With Boltzmann equation in r²SCAN+U, we obtain for ScVO3 (space group Ibca) (temperature: 300) (remark: without scattering by spins) a mean lattice thermal conductivity at 300 K by the Boltzmann equation in r2SCAN+U of 16.30 W/(m K), a lattice thermal conductivity in r2SCAN+U at 300 K in the worst direction of 15.22 W/(m K) and a ratio of the lattice thermal conductivity in r2SCAN+U at 300 K in the best direction to that in the worst of 1.11.
Calculations on BiSc<sub>2</sub>O<sub>2</sub> (space group I4/mmm) with r²SCAN, from the optical spectrum yield a plasma energy of the free electrons of 5.06 eV.
With DFT (r2SCAN), we obtain for strontium chromate (SrCrO<sub>4</sub>) (space group P2<sub>1</sub>/c) a bulk modulus of 61 GPa.
With r²SCAN+U, we obtain for CaCu<sub>2</sub>Sc<sub>2</sub>O<sub>6</sub> (space group I4/mmm) a largest atomic moment of 0.59 μB, a magnetisation of 0.00 T and a lead of parallel spins over the best other order of -189 meV per magnetic atom.
Calculations on Ca3MoO6 (space group R-3) with DFT (r2SCAN) (remark: without LO-TO splitting) yield a highest zone-center phonon frequency of 778 cm⁻¹.
Calculations on lithium carbide (Li<sub>2</sub>C<sub>2</sub>) (space group Immm) with r²SCAN+rVV10 yield a shear modulus of 31 GPa and a Young's modulus of 75 GPa.
Calculations on Ti<sub>2</sub>NbSn (space group Cmcm) with DFT-PBEsol yield a net magnetic moment of 0.00 μB per atom.
Calculations on Mn<sub>4</sub>Co<sub>5</sub>Ga (space group R-3m) (gap: HSE06, wavelength: 365, period: 100, width: 30, height: 150) with r²SCAN, with independent particles yield a film's refractive index n at 365 nm of 2.93 and a film's extinction coefficient k at 365 nm of 3.33.
With r²SCAN+rVV10, we obtain for KNdZnTe<sub>3</sub> (space group Cmcm) (remark: 4f moments left out) a net magnetic moment of 0.00 μB per atom.
Calculations on magnesium hafnate (MgHfO<sub>3</sub>) (space group R3c) with hybrid DFT (HSE06) yield an electronic permittivity of 3.67, a lowest optical vibration at Γ of 160 cm⁻¹ and a highest vibration at Γ, with the longitudinal shift of 767 cm⁻¹.
Calculations on Hf3SiO8 (space group I-42m) with an optimally tuned hybrid (PBE-based) yield a tuned share of exact exchange at short range of 26.8 % and a spread of the Wannier function that it's tuned on of 1.11 Å².
Calculations on monoclinic dysprosium palladium phosphide (DyPd8P2) (space group C2/m) with DFT (r2SCAN) yield a formation energy of -0.67 eV per atom.
With DFT (r2SCAN), we obtain for Fe<sub>5</sub>Sn (space group P-3m1) a volume of 13.1 Å³ per atom.
Calculations on ScFeC2 (space group P4/nmm) with DFT (r2SCAN) yield a net magnetic moment of 0.00 μB per atom.
With DFT (r2SCAN), we obtain for ScAl<sub>7</sub>N<sub>8</sub> (space group Cm) a net magnetic moment of 0.00 μB per atom.
With r²SCAN+rVV10, we obtain for stannite Cu2HgSiTe4 (space group I-42m) a formation energy of -0.13 eV per atom.
With HSE06, on the structure from r²SCAN+rVV10, we obtain for Gd3ScO6 (space group Cmc21) an electronic permittivity of 3.97.
Calculations on NdCoGe (space group P4/nmm) with DFT (r2SCAN) (remark: 4f moments left out) yield a largest atomic moment of 1.50 μB, a magnetisation of 0.00 T, a size of the spin polarisation at Fermi level of 0.00 % and a lead of parallel spins over the best other order of -32 meV per magnetic atom.
With r²SCAN, from the optical spectrum, we obtain for Y<sub>4</sub>MnGa<sub>12</sub> (space group Im-3m) a plasma energy of the free electrons of 3.97 eV.
With DFT (r2SCAN), we obtain for La<sub>4</sub>Zn<sub>2</sub>O (space group I4/mmm) a ratio of the second-greatest to the greatest of the three principal plasma energies of 0.99, a share of sunlight that a flat surface absorbs of 42 %, a transmittance of daylight through a film 10 nm thick of 23 %, a plasmonic quality −ε1/ε2 at 633 nm of 0.01, a reflectance at 633 nm of 55 % and a contrast of the reflectance between polarisations at 633 nm of 2 points.
Calculations on the (103) face of Y<sub>5</sub>AsS<sub>4</sub> (space group Immm) with DFT (r2SCAN) yield a surface energy of 0.87 J/m².
Calculations on the (100) face of BaTb<sub>2</sub>Te<sub>4</sub> (space group Pnma) with DFT (r2SCAN) yield a surface energy of 0.41 J/m².
Calculations on LaHfRh (space group Pnma) (start: HSE06) with G0W0 from HSE06 with spin-orbit coupling yield a margin of the class by G0W0 of 0.20 eV and an inversion energy by G0W0 (negative if inverted) of 0.20 eV.
With phonons at Γ and the response to a field (r²SCAN+rVV10), we obtain for LaRhTeO<sub>6</sub> (space group P-31c) (temperature: 600, carriers: electrons, doping: 19) a static permittivity, as AMSET was given it of 13.4 and a polar phonon's effective energy of 45 meV.
With hybrid DFT (HSE06), we obtain for wurtzite-derived Mg<sub>2</sub>SbN<sub>3</sub> a lattice thermal conductivity in its best direction at 300 K by the Boltzmann equation in HSE06 of 48.24 W/(m K) and a share of the lattice thermal conductivity in HSE06 at 300 K that is left in grains of 50 nm of 27.5 %.
With DFT (r2SCAN), we obtain for LaMgCu (space group P-62m) a volume of 23.9 Å³ per atom.
Calculations on CaTm2O4 (space group Pnma) with HSE06, of the electrons alone, at long wavelengths yield a refractive index of 1.917 and a birefringence of 0.049.
In the lab, Sb2S3 (Pnma) shows a thermal conductivity of 1.3 W/(m K) (300 K). Calculations on antimony trisulfide (Sb<sub>2</sub>S<sub>3</sub>) (space group P2<sub>1</sub>/c) with Boltzmann equation in r²SCAN+rVV10 (remark: relaxed again to a volume 9% larger than its try's) yield a share of the lattice thermal conductivity that is tunnelling between modes at 300 K by the Boltzmann equation in r2SCAN of 6.44 %, a ratio of the best direction's lattice thermal conductivity to the worst's at 300 K by the Boltzmann equation in r2SCAN of 4.14, a lattice thermal conductivity in r2SCAN with dispersion forces at 300 K in the worst direction of 0.75 W/(m K), a mean width of the phonons, as a share of their frequency, in r2SCAN with dispersion forces at 300 K of 1.8 % and a mean lattice thermal conductivity at 300 K by the Boltzmann equation in r2SCAN of 1.92 W/(m K).
With r²SCAN+rVV10, we obtain for the (0001) face of AlSiTe (space group R-3m) an ionization potential of 5.12 eV.
With DFT (r2SCAN), we obtain for the (211) face of Ta<sub>4</sub>Ir<sub>5</sub> (space group I4/mmm) a surface energy of 2.89 J/m².
Measurements on SnS (Pnma) find a density of 5.08 g/cm³ (288 to 298 K). With rev-vdW-DF2, we obtain for α-SnS (space group Pnma) a density of 5.09 g/cm³ and an energy above competing phases of -123 meV/atom.
With phonons at Γ and the response to a field (r²SCAN+rVV10), we obtain for germanium diselenide (GeSe<sub>2</sub>) (space group Fdd2) a static permittivity, as AMSET was given it of 8.3 and a polar phonon's effective energy of 21 meV.